DFT results

At the r2SCAN level, a neutral N-on-C antisite in Ti2ZrCN2 (I4mm) (30-atom cell, from the pure elements) shows a formation energy of -1.6 eV.

As measured, bulk SnS (alpha-SnS, orthorhombic Pnma) has a band gap of 1.05 eV. At the PBE level, a (010)-oriented surface of tin monosulfide (Pnma, no. 62) (8.0-Å-thick slab) shows a calculated E_gap of 1.1 eV.